Calculated properties

SrIn2P2 (P63/mmc) (bands: hse06, direction: fastest, kelvin: 300, field: 100, length: 50, screening: 0.022) was studied in ensemble Monte Carlo (on r2SCAN's valleys corrected by HSE06, with an input set by hand) (remark: with an input chosen by hand), where its electron v_avg from x = 0 to 50 nm under an applied field of 100 kV/cm equals 2.11 10⁷ cm/s and its MC-simulated electron mobility μn along the applied field equals 2300 cm2/V·s.
Within DFT-r2SCAN, the (11-23) surface of AlSi2As (R3m) (remark: may be polar) is found to have a surface energy σ of 1.3 J m-2.
AlS (P63/mmc) was studied in DFT-HSE06, where its calculated bandgap equals 2.3 eV.
Within r2SCAN+rVV10, the tetragonal scheelite BVO (114) surface is found to have a surface energy σ of 0.7 J m-2.
MgCu2Sn intermetallic (Fm-3m) was studied in r2SCAN, for the best-conducting or the mean polarisation (remark: above a zero of ε1 at 1.12 eV that is too damped to count), where its lowest plasmon energy for the most conductive or the average polarisation equals 13.33 eV.
MnPd7 intermetallic (Fm-3m) was studied in DFT-r2SCAN, where its volumetric mass density equals 11.12 g/cm3, its formation energy ΔEcp relative to the most competing phases equals -1 meV per atom and its cohesive energy Ec equals 4.18 eV/atom.
Within DFT-HSE06, PbCdSiS4 (Fdd2) is found to have a calculated smallest direct band-gap energy Eg,dir of 3.41 eV.
Sr2PH (P2_1/c) was studied in r2SCAN+rVV10, where its calculated smallest direct band-gap energy Eg,dir equals 2.01 eV.
ZrNb3N3 (Pm-3m) was studied in DFT-PBEsol, where its compression modulus equals 289 GPa.
In the lab, BN (hexagonal (layered), P63/mmc) shows a smallest direct gap of 6.42 eV (film, 300 K, photocurrent excitation spectroscopy). In the lab, BN (phase not stated) shows a density of 2.2 g/cm³ (293 K). boron nitride (Pm) (no spin) was studied in DFT-HSE06, where its calculated smallest direct band-gap energy Eg,dir equals 2.48 eV and its volumetric mass density equals 2.19 g/cm3.
Within r2SCAN+rVV10, Cd2SiTe4 (Pc) is found to have a volumetric mass density of 5.59 g/cm3, a formation energy ΔEcp relative to the most competing phases of 0 meV per atom and a cohesive energy Ec of 2.83 eV/atom.
Within r2SCAN+U, LiPtCrO4 (lithium platinum chromium oxide) (P4_122) is found to have a G of 61 GPa and an E-modulus of 159 GPa.
Within DFT-r2SCAN, the (011) surface of orthorhombic Ca2Si (Pnma) is found to have a surface energy σ of 0.8 J m-2.
Within DFT-r2SCAN, Cs2HfO3 (cesium hafnium oxide) (Cmce) is found to have a volumetric mass density of 5.53 g/cm3, a formation energy ΔEcp relative to the most competing phases of 77 meV per atom and a cohesive energy Ec of 5.33 eV/atom.
LaCuO2 (lanthanum copper oxide) (Pnma) was studied in DFT-r2SCAN, where its magnetization M equals 0.0 μB per atom.
Within DFT-r2SCAN, Sc3S4 (C2/m) is found to have a volumetric mass density of 3.10 g/cm3, a formation energy ΔEcp relative to the most competing phases of -12 meV per atom, a cohesive energy Ec of 5.62 eV/atom and a density of states at the Fermi energy of 0.30 per eV per atom.
Within DFT-r2SCAN, the ordered HgGa2Ge0.5Si0.5P4 (001) surface (P-42m) (remark: may be polar) is found to have a surface energy σ of 0.9 J m-2.
Within DFT-r2SCAN, IrGaSi (iridium gallium silicide) (Aea2) (temperature: 300) is found to have a maximum directional lattice thermal conductivity at 300 K from the Boltzmann transport equation with r2SCAN of 8.02 W/m-K, an isotope-pure κph at T = 300 K, averaged over directions (BTE, r2SCAN) of 7.96 W/m-K, a four-phonon contribution to the total scattering rate of heat-carrying phonons at 300 K (BTE, r2SCAN) of 2.0 %, a r2SCAN BTE mean free path Λ50 at 50% thermal conductivity accumulation at 300 K of 77.6 nm, a κL along a at 300 K (BTE, r2SCAN) of 7.95 W/m-K and a κL along b at 300 K (r2SCAN, phonon BTE) of 8.02 W/m-K.
Experimentally, MoSi2 (I4/mmm) has a thermal conductivity of 48.7 W/(m K) (293 K). Experimentally, MoSi2 (tetragonal, I4/mmm) has a thermal conductivity of 50 W/(m K). Within Boltzmann equation in PET-MAD, on a structure that the potential relaxed and DFT didn't, molybdenum disilicide (P6_222) (temperature: 300) is found to have an off-diagonal fraction κOD/κL at 300 K (phonon Boltzmann transport, MLFF) of 3.27 %, a four-phonon scattering fraction for heat-carrying phonons at 300 K (BTE, MLIP) of 4.7 %, a phonon mean-free-path at a normalised accumulated thermal conductivity of 0.5 at 300 K (Peierls–Boltzmann equation, ML interatomic potential) of 36.7 nm, a lattice thermal conductivity κa at 300 K (Boltzmann transport, ML potential) of 17.29 W/m-K, a bb component of the lattice thermal conductivity tensor at 300 K (BTE with MLIP force constants) of 17.29 W/m-K and a MLIP-based BTE lattice thermal conductivity along c at 300 K of 14.12 W/m-K.
Within r2SCAN's bands fitted to HSE06's (with spin-orbit coupling), silver bismuth selenide (Fd-3m) (temperature: 600, bands: hse06, carriers: electrons, doping: 19) is found to have a band-gap energy of the bands employed, from HSE06 with spin-orbit coupling (SOC) of 0.65 eV.
LaAgTi2O6 (Cmmm) was studied in r2SCANh, where its heat of formation equals -3.1 eV/atom.
The (211) face of Be7B3 (beryllium boride) (Im-3m) was studied in DFT-r2SCAN (remark: perhaps lowered by a distortion), where its surface energy σ equals 0.9 J m-2.
Sc3P2S (P-3m1) was studied in phonons alone in r2SCAN, at 300 K, where its electronic mean free path ℓ at T = 300 K calculated with r²SCAN equals 14.2 nm.
FeGaF6 (R-3) (temperature: 300) was studied in Boltzmann equation in r2SCAN+U, where its average phonon linewidth-to-frequency ratio at 300 K from the Boltzmann transport equation with r2SCAN+U equals 2.20 % and its proportion of κ_lat due to intermode phonon tunnelling at 300 K (Boltzmann transport, r²SCAN+U) equals 5.00 %.
zinc aluminate spinel was studied in DFT-r2SCAN, where its maximum directional lattice thermal conductivity at 300 K from the Boltzmann transport equation with r2SCAN equals 29.10 W/m-K.
The (150) face of RaHg intermetallic (Cmcm) was studied in DFT-r2SCAN, where its electron work function equals 2.4 eV.
the CaLa2Si2S2 (10-14) surface (R-3m) was studied in DFT-r2SCAN, where its surface energy σ equals 0.7 J m-2.
Within r2SCANh, CdMnIn4O8 (cadmium manganese indium oxide) (F-43m) is found to have a largest site-resolved magnetic moment of 4.17 μB, a saturation magnetic polarisation Js of 0.00 T and an E(lowest non-FM order) − E(FM) of -1 meV per magnetic atom.
Within PBE0, Cs2ErAlO4 (I-4) (remark: 4f moments left out) is found to have a magnetization M of 0.0 μB per atom.
Within HSE06+D3, SbICl2 (P21/c) is found to have a calculated smallest direct band-gap energy Eg,dir of 3.65 eV, a volumetric mass density of 4.19 g/cm3 and a formation energy ΔEcp relative to the most competing phases of 26 meV per atom.
BaMgPt2O6 (barium magnesium platinum oxide) (Cmcm) was studied in DFT-r2SCAN, where its heat of formation equals -1.7 eV/atom.
Within isotropic Eliashberg theory in r2SCAN, YMg3Rh intermetallic (P2_1/m) is found to have a Tc (isotropic Migdal–Eliashberg) of 0.0 K.